{"formula": "Gd4Fe3B6", "sg": "R-3m", "xc": "PBE+U", "largest spin moment on one atom [μB]": 7.010}
{"formula": "cubic K3MoF6", "sg": "Fm-3m, No. 225", "case": "at 15 GPa", "xc": "DFT (PBE)", "largest spin moment on one atom [μB]": 2.419}
{"formula": "VNi2AlO6", "sg": "R3", "xc": "r2SCAN meta-GGA", "largest spin moment on one atom [μB]": 1.590}
{"formula": "CoFe2CrO6", "sg": "C2/m", "xc": "r2SCAN meta-GGA", "largest spin moment on one atom [μB]": 4.020}
{"formula": "tetragonal Sr3FeWO7", "sg": "I4mm, No. 107", "case": "+3.6% shear strain between [001] and [110]", "xc": "DFT (PBE)", "largest spin moment on one atom [μB]": 3.307, "energy relative to the unstrained cell [meV/atom]": 2.858, "shear stress [GPa]": 1.829}
{"formula": "triclinic Y2FeGe4O12", "sg": "P-1, No. 2", "xc": "r2SCAN meta-GGA", "largest spin moment on one atom [μB]": 3.650}
{"formula": "ScNi6Bi2", "sg": "P3m1", "xc": "DFT (PBE)", "largest spin moment on one atom [μB]": 0.280}
{"formula": "orthorhombic Ba2Lu2Mn4O11", "sg": "Cmmm, No. 65", "xc": "PBE+U", "largest spin moment on one atom [μB]": 3.850}
{"formula": "MnFeSSe", "case": "sheet, -2.4% uniaxial strain in its plane, at right angles to a shortest lattice vector", "xc": "HSEsol", "remark": "doubtful", "largest spin moment on one atom [μB]": 3.814}
{"formula": "Cr2IBr5", "case": "two-dimensional (2D) nanosheet, +2% biaxial strain in its plane", "xc": "DFT (PBE)", "largest spin moment on one atom [μB]": 2.759}
{"formula": "CrPS4", "case": "sheet", "xc": "DFT (PBE)", "largest spin moment on one atom [μB]": 2.771}
{"formula": "cubic Eu3CoO4", "sg": "Pm-3m, No. 221", "xc": "HSE06 hybrid DFT", "largest spin moment on one atom [μB]": 6.527}
{"formula": "CoCrO3", "sg": "R3c", "xc": "r2SCAN meta-GGA", "largest spin moment on one atom [μB]": 2.860}
{"formula": "tetragonal Ag2GaVTe4", "sg": "I-4, No. 82", "xc": "DFT-LDA", "largest spin moment on one atom [μB]": 1.783}
{"formula": "trigonal MnZnSe2", "sg": "P3m1, No. 156", "xc": "r2SCAN meta-GGA", "largest spin moment on one atom [μB]": 4.413}
{"formula": "spinel CdCr2Se4", "sg": "Fd-3m, No. 227", "xc": "HSE06 hybrid DFT", "largest spin moment on one atom [μB]": 3.248}
{"formula": "Ca2FeSbO6", "sg": "P21/m", "xc": "optB88-vdW", "remark": "not the ground state", "largest spin moment on one atom [μB]": 3.717}
{"formula": "tetragonal EuPd2Sn2", "sg": "P4/nmm, No. 129", "xc": "DFT (PBEsol)", "largest spin moment on one atom [μB]": 6.518}
{"formula": "VF2", "sg": "P42/mnm", "case": "+1% biaxial strain in the (001) plane", "xc": "TPSS", "largest spin moment on one atom [μB]": 2.683}
{"formula": "α-MnTe", "sg": "P63/mmc, No. 194", "case": "+0.8% biaxial strain in the (0001) plane", "experiment": "unstrained MnTe (NiAs type, P63/mmc): ordered moment 5 μB (for Mn)", "xc": "SCAN", "largest spin moment on one atom [μB]": 4.145}
{"formula": "monoclinic MnNiP2S6", "sg": "C2, No. 5", "case": "-3.6% biaxial strain in the (001) plane, other dimensions held", "xc": "rev-vdW-DF2", "largest spin moment on one atom [μB]": 3.962, "energy relative to the unstrained cell [meV/atom]": 26.76, "mean in-plane stress, positive in tension [GPa]": -6.565}
{"formula": "layered Li2MnO3", "case": "+1.6% uniaxial strain along [010], other dimensions held", "experiment": "unstrained Li2MnO3 (C2/m): ordered moment 2.345 μB (for Mn, 6 K, neutron powder diffraction)", "xc": "DFT-LDA", "largest spin moment on one atom [μB]": 2.527, "energy relative to the unstrained cell [meV/atom]": 1.509, "uniaxial stress, positive in tension [GPa]": 4.546}
{"formula": "monoclinic H4CoO2Cl2", "sg": "C2/m, No. 12", "experiment": "ordered moment 3.3 μB (for Co, roughly, in a ferrimagnetic phase that a magnetic field induces, by neutron diffraction, on a single crystal)", "xc": "DFT (PBE)", "largest spin moment on one atom [μB]": 2.609}
{"formula": "monoclinic CaMn2O4", "sg": "C2/c, No. 15", "experiment": "CaMn2O4 (orthorhombic, Pbcm): ordered moment 3.6 μB (for Mn, 4.2 K)", "xc": "WC+U", "largest spin moment on one atom [μB]": 3.573}
{"formula": "orthorhombic Cu2FeSnS4", "sg": "Fmm2, No. 42", "case": "+3% biaxial strain in the (001) plane", "xc": "DFT (PBE)", "largest spin moment on one atom [μB]": 3.142, "energy relative to the unstrained cell [meV/atom]": 8.489, "mean in-plane stress, positive in tension [GPa]": 2.293}
{"formula": "monoclinic NaCrP2S7", "sg": "C2, No. 5", "case": "+2.4% biaxial strain in the (001) plane, other dimensions held", "xc": "PBE0", "largest spin moment on one atom [μB]": 3.023}
{"formula": "CoBrCl", "case": "two-dimensional (2D) nanosheet", "xc": "r2SCAN meta-GGA", "largest spin moment on one atom [μB]": 2.619}
{"formula": "La2Mn2O3Se2", "sg": "I4/mmm", "case": "spins ferromagnetic", "experiment": "La2Mn2O3Se2 (tetragonal layered, I4/mmm): ordered moment 4.5 μB (for Mn, neutron powder diffraction)", "xc": "HSEsol", "largest spin moment on one atom [μB]": 4.492}
{"formula": "triclinic Li2Mn5Si4O14", "sg": "P1, No. 1", "xc": "r2SCAN meta-GGA", "largest spin moment on one atom [μB]": 4.560}
{"formula": "tetragonal LiCoF4", "sg": "I41/amd, No. 141", "experiment": "LiCoF4 (P21/c): ordered moment 3.62 μB (for Co, 2 K, neutron powder diffraction)", "xc": "DFT (PBE)", "largest spin moment on one atom [μB]": 2.876}
{"formula": "cubic perovskite CaVO3", "case": "at 6 GPa", "xc": "DFT-LDA", "remark": "doubtful", "largest spin moment on one atom [μB]": 0.000}
{"formula": "orthorhombic Li4V3Zn3O12", "sg": "F222, No. 22", "xc": "PBE+U", "largest spin moment on one atom [μB]": 0.960}